## tetragonal Nb2VAu2 [No. 139]
PET-OMAD-S (machine-learned potential) results
V/N: 16.4 Å^3/atom

## tetragonal Sr2AgPd3Al4 [No. 115]
DFT-PBEsol results
V/N: 20.1 Å^3/atom

## BaAg2GeSe3S [Cm]
DFT-r2SCAN results
V/N: 26.1 Å^3/atom

## La8Al2Sb2SeS3 [C2/m]
DFT-r2SCAN results
V/N: 30.3 Å^3/atom

## tetragonal Ti4Mn2FePd [No. 119]
DFT-PBEsol results
V/N: 13.2 Å^3/atom

## rhombohedral NaZr2AsTe2 [No. 166]
DFT-r2SCAN results
V/N: 25.3 Å^3/atom

## monoclinic La8Al2Ge [No. 12]
DFT-PBEsol results
V/N: 29.4 Å^3/atom

## Co3PdFe [Cmcm]
MACE-MPA-0 (machine-learned potential) results
V/N: 12.3 Å^3/atom

## NbAu2 [I4/mmm]
rVV10+SOC results
V/N: 18.1 Å^3/atom
observed: NbAu2 (P6/mmm): volume 16.89 Å³/atom (diffraction)

## monoclinic MgRhZn [No. 6]
DFT-PBEsol results
V/N: 14.4 Å^3/atom

## monoclinic NiCu2Sn2Sb2 [No. 8]
PET-OMat-S (machine-learned potential) results
V/N: 20.4 Å^3/atom

## trigonal MnPd2O6 [No. 162]
rev-vdW-DF2 results
V/N: 11.2 Å^3/atom